{"formula": "cubic Pt2P", "sg": "Fm-3m, #225", "xc": "r2SCAN", "average DOS within approximately ±0.2 eV of the Fermi level [states/eV per atom]": 0.878, "Fermi velocity averaged over the Fermi surface [10⁵ m/s]": 4.276}
{"formula": "tetragonal V2O5", "sg": "I4/mmm, #139", "case": "at 10 GPa", "xc": "PET-OMat-S (machine-learned potential)", "volume [Å³/atom]": 14.8, "observed": "V2O5 (Pmmn) at ambient pressure: volume = 12.65 Å³/atom (diffraction)"}
{"formula": "trigonal Pb3S2Se", "sg": "P-3m1, #164", "case": "+1.5% uniaxial strain along [0001]", "xc": "SevenNet-0 (machine-learned potential)", "volume [Å³/atom]": 28.2}
{"formula": "cubic In2AuSb", "sg": "F-43m, #216", "xc": "MACE-MPA-0 (machine-learned potential)", "E_form [eV atom⁻¹]": 0.05}
{"formula": "monoclinic W3GeSi5", "sg": "Cm, #8", "case": "-2% biaxial strain in the (010) plane", "xc": "PBEsol", "remark": "doubtful", "average DOS within approximately ±0.2 eV of the Fermi level [states/eV per atom]": 0.088}
{"formula": "tetragonal CoTa2O6", "sg": "P4_2/mnm, #136", "case": "spins alternating (001) planes", "xc": "PBEsol0", "net spin moment [μ_B/atom]": 0.00}
{"formula": "stishovite (SiO2)", "xc": "r2SCAN", "volume [Å³/atom]": 7.8, "observed": "volume = 7.76 Å³/atom (diffraction)"}
{"formula": "KAl2TaO6", "sg": "P4mm", "xc": "MACE-MPA-0 (machine-learned potential)", "lowest Γ-point phonon frequency excluding acoustic modes (imaginary reported as negative) [1/cm]": -62.86}